Calculated properties

DFT (PBEsol) gives the (001) face of Ti2Sn [#62] (slab thickness = 12.8 Å) a density of states within about 0.2 eV of the Fermi level of 1.124 states/eV per atom.
TM gives a vanadium-on-Sc substitution in YScO2 [#166] (1-in-7 replacement) (remark: doubtful) a net spin moment of the cell of 1.999 μB.
PBEsol+DMFT gives Rh3Sn [#194] a largest lasting moment of a d shell in the paramagnet of 0.072 μB, a largest instantaneous moment of a d shell of 1.238 μB and a mass enhancement of the quasiparticles of 1.178.
As measured, Si0.5Ge0.5 (alloy, amorphous) has an optical gap of 1.43 eV (film, hydrogenated a-Si,Ge:H, about 50 at.% Ge, magnetron sputtered, Tauc plot). HSE06 hybrid DFT gives SiGe [#25] a computed widest gap near the Fermi level of 1.052 eV and a computed gap between filled and empty levels of 1.052 eV.
HSE06 hybrid DFT predicts that the (11-20) face of RbLi2YCl6 [#148] (slab thickness = 13.0 Å) has an ionization potential of 8.19 eV.
r²SCAN+SOC gives Si_Ga in In5Ga3As8 [#146] (1-in-6 replacement) (remark: doubtful: it includes the strain energy of another functional's geometry) a substitution energy of 1.19 eV.
DFT-LDA gives V_N^{0} (next to 1 Nb and 3 Ta) in Ta3NbC2N2 [#156] (supercell size: 32 atoms, reference: pure elements) (remark: doubtful: it includes the strain energy of another functional's geometry) a formation energy of 3.58 eV.
r2SCAN meta-GGA predicts that I_Se (next to 3 Cr and 1 Mn) in Mn2Cr3AlSe8 [#166] (1-in-16 replacement) has a lattice constant a of 7.629 Å, a lattice constant c of 18.51 Å, a mean distance from the doped site to its 4 nearest neighbours of 2.817 Å and a change in volume per atom of 2.451 %.
In experiments on undoped La2CuSbS5 (Ima2), the band gap is 2.06 eV. HSEsol predicts that P_Sb in La2CuSbS5 [#46] (1-in-4 replacement) has a computed widest gap near the Fermi level of 2.300 eV and a computed gap between filled and empty levels of 2.300 eV.
rSCAN predicts that Cu_Ru in B20 RuGe [#198] (1-in-16 replacement) has a computed gap between filled and empty levels of 0.000 eV.
Experimentally, LaScO3 (Pnma) has a band gap of 6.0 eV (onset of optical conductivity). mBEEF gives LaScO3 [P-6m2] a computed band gap of 2.06 eV.
r2SCAN meta-GGA gives Ga substituting for Ni in inverse spinel NiFe2O4 [Imma] (1 in 4) a lattice constant a of 5.962 Å, a lattice constant b of 5.919 Å, a lattice constant c of 8.357 Å, a mean distance from the doped site to its 6 nearest neighbours of 1.987 Å and a change in volume per atom of -0.052 %.